formula & space group & system & observed & functional & theoretical minimum vertical band gap [eV] \\
\hline
Sc2Si4O11 & P-1 & P = 3 GPa & - & rev-vdW-DF2 & 4.148 \\
BaGe2Te3 & P-3m1 & - & - & SCAN & 1.089 \\
KScSe2 & P3m1 & - & - & GGA-PBEsol & 1.940 \\
Ba4Sr3MgSi4 & Pm & - & - & GW (G0W0@r2SCAN) & 0.506 \\
Mo4Te5S3 & Cm & +3% shear strain between [001] and [010] & - & HSE06 hybrid DFT & 1.386 \\
Kr & P63/mmc & +1% uniaxial strain along [1-100] & unstrained Kr (solid, Fm-3m): band gap = 11.6 eV (single crystal) & ωB97X & 12.91 \\
Na2H4InO4Br & P4/nmm & - & - & GW (G0W0@r2SCAN) & 6.119 \\
MgTa2O6 & P42/mnm & -3% uniaxial strain along [110] & unstrained MgTa2O6 (P42/mnm): band gap = 4.28 eV (absorption edge in optical transmission) & r2SCAN+SOC & 3.580 \\